First-principles data

Au₂CuSn (P4mm), (1 1 0) surface plane, film thickness 5.0 Å; PET-OMAD-S (machine-learned potential); surface energy σ 0.61 J/m^2
WMoSi4, (100) film, about 8 Å thick ({001} on the underlying tetragonal axes), with Ge for the outermost Si; WC; workfunction 4.33 eV
Zr₄CAs₄ (I4/mmm), (1 0 0) surface plane, film thickness 7.0 Å; PET-OMat-S (machine-learned potential); surface energy σ 0.67 J/m^2
TiMo₂ReS₈ (Pmm2); optB88-vdW; electronic density of states near the Fermi level (within about 0.4 eV) 0.451 states/eV per atom
2H-WS2 (P63/mmc), Cl substituting for S, under +2% of biaxial strain in the (0001) plane, 1 in 16; PBE+D3(BJ); ΔE_sub 1.66 eV
GaAlBAs₃ (P3m1), (112̄0) surface plane, film thickness 9.6 Å; SCAN; electron affinity χ 4.36 eV
rock salt caesium chloride, (1 1 0) surface plane, film thickness 22.5 Å; HSE06+D3(BJ); E_vac − E_VBM 6.41 eV [experimental value: CsCl (Pm-3m): ionisation energy 7.71 eV (photoelectric threshold)]
ScVGe₄ (F222), (1 1 0) surface plane, film thickness 8.8 Å; DFT-LDA; workfunction 4.14 eV
AlB2-type zirconium boride; GGA-PBE; product of resistivity and electron mean free path along the c direction 25.03 10⁻¹⁶ Ω m²
SbAsP2 (P1), sheet, 1 layer; PBE+D3(BJ) (remark: doubtful); electron affinity χ 3.30 eV
HfZr₂CN₂ (P3m1), neutral C vacancy, 24-atom simulation cell, with respect to the elemental phases; PET-OMAD-S (machine-learned potential); ΔE_f 1.87 eV
GaSe (gallium monoselenide), neutral Ga antisite on the Se site in a sheet, 32-atom supercell; GGA-PBEsol; out-of-plane distance between the outermost atoms 3.858 angstrom; mean radial displacement of the defect's first coordination shell (positive outward) 0.035 angstrom; maximum atomic displacement in the host lattice 0.830 angstrom
TiGe₂O₆ (C2); PBE+U (remark: doubtful); reciprocal of the direction-averaged inverse hole effective mass 4.726 m_e
Ca₂N (calcium subnitride) (R3̄m), (112̄0) surface plane, film thickness 8.9 Å; GGA-PBEsol; electronic density of states near the Fermi level (within about 0.2 eV) 0.337 states/eV per atom
α-trisilicon tetranitride, Sb replacing Si (site 2 of 2), substitution level 1/12; GGA-PBEsol; unit-cell edge length a 7.973 angstrom; lattice parameter c 5.666 angstrom; average distance from the dopant site to its 4 nearest neighbors 2.024 angstrom; relative variation of the volume per atom 4.538 %
Janus SnSSe (P3m1), 2D sheet, 3-layer; PBE+D3(BJ); calculated band gap E_g 0.64 eV [experimental value: SnSSe (alloy, P-3m1): band gap 1.59 eV (nanostructure, diffuse reflectance)]
PbZrBr₆ (P312); SCAN (remark: doubtful: it includes the strain energy of another functional's geometry); heat of formation -1.53 eV/atom
Ga3AlO6 (Cm), neutral Al-on-Ga antisite (site 3 of 3), 30-atom cell; GGA-PBEsol; mean radial displacement of the defect's first coordination shell (positive outward) -0.061 angstrom; maximum atomic displacement in the host lattice 0.064 angstrom
IrMoO₅ (Amm2); GGA-PBE; heat of formation -1.29 eV/atom
NbWCN (Pmm2), Bi substituting for W, 25% Bi; SCAN; electronic density of states near the Fermi level (within about 0.4 eV) 0.248 states/eV per atom
monoclinic gallium sesquioxide; HSE06@PBE; calculated minimum direct band gap 4.023 eV [experimental value: smallest direct gap 4.9 eV (β, ARPES)]
Al₅GaN₆ (P31m), neutral Ga antisite on the Al site (site 1 of 2), 36-atom simulation cell, with respect to the elemental phases; SevenNet-l3i5+D3(BJ) (machine-learned potential); ΔE_f 1.90 eV
Ga₅Sb₄Bi (R3m); GGA-PBE; heat of formation -0.12 eV/atom
Ti₄N₄Cl₃Br (Fmm2); PET-OMat-S+D3(BJ) (machine-learned potential); Voigt–Reuss–Hill shear modulus 35.79 GPa; E_Hill 85.92 GPa; Hill-averaged Poisson ratio 0.200
wolframite indium orthotantalate, neutral O vacancy (next to 1 In and 2 Ta), 24-atom supercell; HSE06@PBE; calculated largest spacing between adjacent energy levels near the Fermi level 3.226 eV; calculated ε(lowest unoccupied) − ε(highest occupied) 3.226 eV
Tl₃AsSe₃ (thallium arsenic selenide) (R3m), (112̄0) surface plane, film thickness 14.6 Å; HSE06@PBE; electron affinity χ 3.61 eV
BP, neutral B-on-P antisite in a sheet, 32-atom cell, P-rich; DFT-LDA (remark: doubtful: it includes the strain energy of another functional's geometry); ΔE_f 2.24 eV
Au₅Sn (R32), Ga replacing Sn, substitution level 1/4; PET-OMat-S (machine-learned potential); ΔE_sub -0.04 eV
Mg₃La₃Tl₂Ga (P6̄); PET-OMat-S (machine-learned potential); atomic volume 27.8 Å3/atom
MnBi₂Te₄ (R3̄m); LAK; net magnetic moment μ 0.71 μB per atom
TaRu₂Al (P4/mmm); GGA-PBEsol; electronic density of states near the Fermi level (within about 0.2 eV) 0.235 states/eV per atom; average v_F 4.582 10⁵ m/s
Sr₂CrHfO₆ (Fm3̄m), Rh replacing Cr, substitution level 1/4; r²SCAN (remark: doubtful); electronic density of states near the Fermi level (within about 0.4 eV) 0.294 states/eV per atom; DOS spin polarization near E_F 95.72 %; total magnetic moment per cell 4.993 Bohr magnetons; largest single-site spin moment (m_max) 2.080 Bohr magnetons